Simulation summary

Calculations on InGa<sub>5</sub>Sb<sub>6</sub> in #156 with DFT (LDA) (remark: doubtful: it includes the strain energy of another functional's geometry) yield a ΔH<sub>f</sub> of -0.08 eV per atom. Calculations on strontium aluminum niobate (Sr<sub>2</sub>AlNbO<sub>6</sub>) in #225 with AM05 yield a mean clamped-ion dielectric constant of 4.628, a direction-averaged n(0) of 2.151 and a double refraction (n<sub>e</sub> − n<sub>o</sub>) of 0.000. With DFT-HSE06, we obtain for ZrAgSn in P63mc a ΔH<sub>f</sub> of -0.33 eV per atom. Calculations on LuTi<sub>2</sub>AlGa<sub>3</sub> in #42 with DFT-r2SCAN yield a ΔH<sub>f</sub> of -0.56 eV per atom. With DFT (LDA), we obtain for ScRhCu2 in I4/mmm a V/N of 13.2 Å³/atom. With PET-MAD-S 1.6 (machine-learned potential), we obtain for ordered Hg<sub>0.75</sub>Zn<sub>0.25</sub>Te in #121 a ΔH<sub>f</sub> of -0.31 eV per atom. With DFT-PBEsol, we obtain for Mo<sub>2</sub>AlRh in #123 a ΔH<sub>f</sub> of -0.25 eV per atom. With DFT-HSE06, we obtain for CaTiF6 in Fm-3m a V/N of 17.6 Å³/atom. Experiment gives CaTiF6 (R-3m) a volume of 16.99 Å³/atom (diffraction). With vdW-DF3-opt1, we obtain for MgLaNO in #123 a bulk elastic modulus of 126 GPa. Calculations on NbSe<sub>2</sub>H in #160 with rev-vdW-DF2 yield a direction-averaged hole mass m<sub>h</sub> (harmonic mean) of 1.329 m_e, a Voigt–Reuss–Hill shear modulus of 32.78 GPa, a Hill Young's modulus E<sub>H</sub> of 81.17 GPa, a C11 of 197.8 GPa and a C12 of 56.56 GPa. Calculations on Cs<sub>2</sub>AgRhCl<sub>6</sub> in #164 (+2% biaxial strain in the (10-10) plane) with DFT-HSE06 yield a computed electronic band gap of 2.62 eV. With r2SCAN+SOC, we obtain for Tl<sub>4</sub>Au<sub>4</sub>Se<sub>2</sub>TeS in #44 a computed smallest valence-to-conduction band gap at the same k-point of 0.578 eV. Calculations on W<sub>3</sub>Si<sub>4</sub> in #139 with DFT-HSE06 (remark: without LO-TO splitting) yield a top zone-centre optical mode of 454 cm^-1. Calculations on Ta<sub>2</sub>Cu<sub>2</sub>In in #139 with DFT-HSE06 yield a computed electronic band gap of 0.00 eV. With MACE-MPA-0 (machine-learned potential), we obtain for YRhAuIn in Pmmm (remark: doubtful: it relaxed to a cell whose proportions differ from the given one's by over 8%; without LO-TO splitting) a top zone-centre optical mode of 168 cm^-1. With DFT-PBEsol, we obtain for SrLiAs in #187 (remark: without LO-TO splitting) a top zone-centre optical mode of 406 cm^-1.